Simulation summary

Q: What does vdW-DF3-opt1 give for orthorhombic C5H6IN3O2 (No. 19)?
A: The calculated energy band gap is 1.41 eV.
Measurements on C5H6IN3O2 (P212121) find an optical gap of 2.53 eV (UV-Vis transmission cutoff).

Task: estimate the HSE06 hybrid DFT result for tetragonal Ru4IrNiAl6 (No. 99).
Answer: calculated energy band gap 0.00 eV

Q: What does r2SCAN meta-GGA give for tetragonal Hf2CN (No. 123)?
A: The calculated energy band gap is 0.00 eV.

Q: What does RS-DDH give for orthorhombic BaSr3O8 (No. 69) (under uniaxial strain of -1% in the [001] direction)?
A: The calculated energy band gap is 5.35 eV.

Task: estimate the r2SCAN meta-GGA result for tetragonal MgHF (No. 129).
Answer: calculated energy band gap 1.91 eV

Task: estimate the HSE06 hybrid DFT result for orthorhombic BaSrCdP2 (No. 36).
Answer: calculated energy band gap 1.59 eV

Q: What does HSE06 hybrid DFT give for CdSnHg4Zn2Te8 (Cm)?
A: The calculated energy band gap is 0.62 eV.

Q: What does HSE06 hybrid DFT give for cubic Sr2RuAlO6 (No. 225) (remark: not the ground state)?
A: The calculated energy band gap is 1.83 eV.